* GaNaTe2 [I4/mcm, No. 140]: PBE (remark: doubtful: the gap is so narrow that the bands may be crossed or inverted) calculated E_gap 0.1 eV
* ZrVN2 [R-3m]: PBEsol average volume per atom 10 A^3/atom
* HfN3TiZr [P3m1, No. 156], +1.5% biaxial strain in the (0001) plane: PBEsol E(ε) − E(0) 6.926 meV atom⁻¹, mean biaxial stress (tension positive) 6.847 GPa
* Ag2CdHgAs2S6 [P1]: LDA (remark: doubtful) directionally averaged hole effective mass (harmonic mean) 0.712 m0
* fcc metallic silver, at 6 GPa: TPSS average volume per atom 16 A^3/atom [lab value: Ag (Fm-3m) at ambient pressure: volume 17.06 Å³/atom (diffraction)]
* AsBiGa2 [P-4m2, No. 115], -2.25% biaxial strain in the (110) plane: PBE+D3(BJ) lowest zone-center optical phonon frequency (negative if imaginary) 34.46 cm^-1
* ordered AlP0.25As0.75 [P-4m2, No. 115]: GFN1-xTB (tight binding) bulk modulus B_0 69 GPa
* Al2As3In [P3m1, No. 156]: PBEsol Hill shear modulus 34.34 GPa, polycrystalline Young's modulus (Hill) 87.78 GPa, elastic stiffness coefficient c11 118.1 GPa, elastic stiffness coefficient c12 42.87 GPa, elastic stiffness coefficient c13 35.96 GPa
* Ba3F2In2O5 [I4/mmm, No. 139]: PET-OMAD-S (machine-learned potential) lowest zone-center optical phonon frequency (negative if imaginary) 38.72 cm^-1
* HgIn [R-3m, No. 166], -1.2% biaxial strain in the (0001) plane: r2SCAN+SOC (remark: doubtful) E(ε) − E(0) 0.879 meV atom⁻¹
* MoReS4 [Pm, No. 6]: PBE+D3(BJ) a-axis length 5.461 Å, lattice parameter b 3.115 Å, cell length c 6.273 Å, density 6.672 g/cm3, mean nearest-neighbor separation 2.386 Å, β (conventional cell) 106.8 °
* KTi2TaO6 [P4mm], at 5 GPa: PET-OMat-S (machine-learned potential) (remark: not the ground state) average volume per atom 12 A^3/atom
* BrPZn2 [P-6m2, No. 187]: rev-vdW-DF2 density 3.601 g/cm3, mean nearest-neighbor separation 2.520 Å, a-axis length 4.110 Å, cell length c 22.85 Å, mean radius of the first coordination shell around the zinc site 2.785 Å
* N5Ti2VZr2 [R-3m, No. 166], +1.6% biaxial strain in the (0001) plane: r2SCAN+rVV10 DOS within ~0.2 eV of E_F 0.484 states/eV per atom
* cubic strontium difluoride, +1.2% biaxial strain in the (110) plane: PBE+D3(BJ) average volume per atom 17 A^3/atom [lab value: unstrained SrF2 (Fm-3m): volume 16.26 Å³/atom (diffraction)]
* GePbSi14 [P-42m, No. 111]: PBEsol a-axis length 5.527 Å, cell length c 11.06 Å, density 3.307 g/cm3, mean nearest-neighbor separation 2.378 Å, d_min(Ge–first shell) 2.384 Å, largest Ge–ligand distance in the first coordination shell 2.384 Å